ZnAs2 [I4122] by LDA -> mean atomic volume 20 Å^3/atom [experiment: ZnAs2 (P21/c): volume = 23.29 Å³/atom (diffraction)]
Zr3Se2Te4 [P-3m1, trigonal] by rVV10 -> mean atomic volume 29 Å^3/atom
Ba3Lu2S6 [I4/mmm, tetragonal] by LAK -> mean atomic volume 30 Å^3/atom
YbAg2P2 [P-3m1, trigonal] by r²SCAN -> mean atomic volume 19 Å^3/atom
CaCuP [Amm2] by HSE -> mean atomic volume 19 Å^3/atom
NbMo8 [I4/mmm, tetragonal] by GGA-PBEsol -> mean atomic volume 16 Å^3/atom
Ti4N5 [C2/m, monoclinic] by HSE -> mean atomic volume 10 Å^3/atom
Gd2NiZn3 [Pmm2, orthorhombic], under uniaxial strain of +1.5% in the [010] direction by PET-OMat-S (machine-learned potential) -> mean atomic volume 20 Å^3/atom